rutile WO2 (space group P42/mnm) by TPSS -> density of states within about 0.2 eV of the Fermi level 0.296 states/eV per atom
rhombohedral Sb2Se3 (space group R-3m) by r²SCAN+D3(BJ) -> volume 27.0 Å³/atom; vs experiment: Sb2Se3 (Pnma): volume = 26.92 Å³/atom (diffraction)
TaNbSb2 (space group Imm2) by PBE -> energy of formation 0.00 eV/atom
SiGe (space group Pmma), +5.4% shear strain between [010] and [100] by MACE-MPA-0 (machine-learned potential) -> energy relative to the unstrained cell 6.074 meV/atom, shear stress 1.644 GPa